Calculated properties

tetragonal Zn2CdMgTe4 (I-42m, #121) / N12 / calculated largest gap near EF: 1.305 eV / calculated energy of the lowest unoccupied state relative to the highest occupied state: 1.305 eV
monoclinic Zn3Mg2S4Te (Cm, #8), neutral interstitial Cu (Cu_i), supercell size: 30 atoms / HISS / calculated largest gap near EF: 0.579 eV / total magnetic moment per cell: 1 μB / largest on-site spin moment: 0.066 μB
tetragonal LiO (P42/mnm, #136), neutral Li monovacancy (VLi), supercell size: 32 atoms / HSE06 / calculated largest gap near EF: 3.820 eV / calculated energy of the lowest unoccupied state relative to the highest occupied state: 1.329 eV / total magnetic moment per cell: 1 μB / largest on-site spin moment: 0.346 μB [measured: undoped LiO (P63/mmc): optical gap = 3.0 eV (powder, 295 K, UV/Vis diffuse reflectance)]
orthorhombic Al7P3As3Sb (Imm2, #44) / HSE06 / calculated largest gap near EF: 1.495 eV / calculated energy of the lowest unoccupied state relative to the highest occupied state: 1.495 eV